## ZrZn3 (P63/mmc)
DFT (PBEsol) results
calculated band gap E_g: 0.0 eV

## BiBaNa (F4̄3m, no. 216)
hybrid DFT (HSE06) results
calculated band gap E_g: 1.2 eV

## aluminum phosphide (P4₂/mnm, no. 136), -3% uniaxial strain along [001]
DFT (r2SCAN) results
mean lateral strain ε_lat: 0.933 %

## HP-bismuth oxide (P31c, no. 159), +1.6% biaxial strain in the (10-10) plane
r2SCAN+rVV10+SOC results
volume per atom: 16 A^3/atom
measured: unstrained Bi2O3 (P-421c): volume 16.88 Å³/atom (diffraction)

## ordered In₀.₇₅Al₀.₂₅ (Cmmm, no. 65)
PET-MAD-S 1.6 (machine-learned potential) results
volume per atom: 24 A^3/atom

## RuW (R3, no. 146), on the lattice of WMo
hybrid DFT (HSE06) results
calculated band gap E_g: 0.0 eV
measured: unstrained RuW (phase not stated): band gap 0 eV (a metal, no gap)

## ordered Hf₀.₅Ti₀.₅S₂ (Pmn2₁, no. 31)
hybrid DFT (HSE06) results
calculated band gap E_g: 1.2 eV

## cadmium orthogermanate (I4̄2m, no. 121)
hybrid DFT (HSE06) results
E_form: -1.4 eV atom⁻¹

## Nb₃Mo₅ (P4/mmm, no. 123), on the lattice of Ta5Nb3
DFT (r2SCAN) results
DOS near E_F (about ±0.2 eV): 0.533 states/eV per atom

## titanium monoselenide (Pnma, no. 62)
MACE-MPA-0 (machine-learned potential) results
E_form: -1.1 eV atom⁻¹
measured: TiSe (phase not stated): formation enthalpy -222 kJ/mol (298.15 K, provisional value, uncertainty 42 kJ/mol, phase homogeneity range uncertain, calorimetry)

## Bi₂LaO₄Br (P4/mmm, no. 123), +0.8% uniaxial strain along [100]
DD-r2SCANH results
calculated direct band gap: 3.361 eV

## Ti₃Ta₃N₄ (P4mm, no. 99)
DFT (PBEsol) results
E_form: -1.2 eV atom⁻¹

## AlGa₂InAs₄ (Pmm2, no. 25), +1.6% biaxial strain in the (001) plane
DFT (r2SCAN) results
volume per atom: 25 A^3/atom

## CsHF (C2/m, no. 12), +1.5% uniaxial strain along [100]
DFT (PBEsol) results
lowest zone-center optical phonon frequency (negative if imaginary): 35.25 cm^-1
mean electronic dielectric constant ε_∞: 2.181
directionally averaged long-wavelength refractive index: 1.477

## ZrRhNiCu (Pmmm), +4.5% uniaxial strain along [001]
DFT (r2SCAN) results
lowest zone-center optical phonon frequency (negative if imaginary): 135.4 cm^-1

## PdCs₂Te₂ (Immm, no. 71)
DFT (PBEsol) results
E_form: -0.8 eV atom⁻¹

## InScS₂ (P6₃/mmc, no. 194), -4.5% biaxial strain in the (0001) plane
PBEsol+D3(BJ)-ATM results
volume per atom: 19 A^3/atom

## Heusler GaCo₂Ti, +1.5% biaxial strain in the (001) plane
WC results
DOS near E_F (about ±0.2 eV): 0.492 states/eV per atom
Fermi velocity averaged over the Fermi surface: 2.703 10⁵ m/s
spin polarization ratio near the Fermi energy: 67.59 %
maximum local spin moment: 0.572 Bohr magnetons

## Pd₂MgCaO₆ (Amm2, no. 38)
r2SCAN+D3(BJ) results
E_form: -1.6 eV atom⁻¹

## PdNO2F6 (Cmmm), at 1.5 GPa
r2SCAN+D3(BJ) results
remark: without LO-TO splitting
top zone-centre optical mode: 2448 cm^-1

## delafossite PdCoO2 (R-3m), at 2.5 GPa
DFT (r2SCAN) results
bulk resistivity at room temperature: 4 μΩ cm
measured: PdCoO2 (R-3m) at ambient pressure: resistivity 3.05 μΩ cm (in the basal plane, 295 K, ion-beam-patterned bars)

## ordered In₀.₂₅Al₀.₇₅Sb (R3m, no. 160)
hybrid DFT (HSE06) results
calculated band gap E_g: 1.4 eV

## GaIr₂Ca₂Si (P4mm, no. 99)
revTPSS results
DOS near E_F (about ±0.2 eV): 0.460 states/eV per atom

## Ti2V2W3 (R-3m)
hybrid DFT (HSE06) results
E_form: 0.0 eV atom⁻¹

## CuAgLa₂Si₂ (P6̄m2, no. 187)
DFT (PBEsol) results
E_form: -0.6 eV atom⁻¹

## titanium monosulfide (P6̄m2, no. 187)
hybrid DFT (HSE06) results
lowest zone-center optical phonon frequency (negative if imaginary): 340.0 cm^-1

## CoNiCuAl2 (P3m1)
LAK results
DOS near E_F (about ±0.2 eV): 0.548 states/eV per atom

## Hg₃PClI₂ (Pm, no. 6)
DFT-LDA results
lowest zone-center optical phonon frequency (negative if imaginary): 24.81 cm^-1

## ordered Hg₀.₅Cd₀.₅Se (Pmc2₁, no. 26)
DFT (r2SCAN) results
E_form: -0.5 eV atom⁻¹

## Cr₂VSiC₄ (P3m1, no. 156)
hybrid DFT (HSE06) results
DOS near E_F (about ±0.2 eV): 0.258 states/eV per atom
G_H: 82.96 GPa
Hill Young's modulus E_H: 222.4 GPa
elastic stiffness c11: 394.9 GPa
elastic stiffness c12: 225.7 GPa
elastic stiffness c13: 152.2 GPa

## Sn₃ZnSr (I4mm, no. 107)
DFT (r2SCAN) results
lowest zone-center optical phonon frequency (negative if imaginary): 45.75 cm^-1

## PtSSe (C2/m, no. 12), +2.4% biaxial strain in the (100) plane
HSE06+D3(BJ) results
remark: without LO-TO splitting
top zone-centre optical mode: 348 cm^-1